DFT results

* B1 N1 O4 in P2₁/c: DFT-HSE06 calculated least direct gap 3.78 eV
* Br9 Cs3 Sb2 in P3̄m1: DFT-HSE06 calculated least direct gap 2.38 eV; vs experimental value: optical gap = 2.3 eV (powder)
* Li9Ca2AlNF13 in I4/mmm: DFT-HSE06 calculated least direct gap 4.36 eV
* barium oxide BaO in P6₃mc: DFT-r2SCAN calculated least direct gap 2.92 eV; vs experimental value: BaO (NaCl type, Fm-3m): smallest direct gap = 3.98 eV (single crystal, 2 K, direct gap at X point)
* RbAu intermetallic in Pm3̄m: DFT-HSE06 calculated least direct gap 1.81 eV, calculated band gap with spin-orbit coupling 0.28 eV
* zincblende LiBr: DFT-HSE06 calculated least direct gap 6.17 eV; vs experimental value: LiBr (rock salt, Fm-3m): band gap = 7.6 eV (mostly low-temperature values)
* NaFeSiBO6 in P21: DFT-HSE06 calculated least direct gap 1.32 eV
* CoBO3 in R-3c: DFT-HSE06 calculated least direct gap 3.34 eV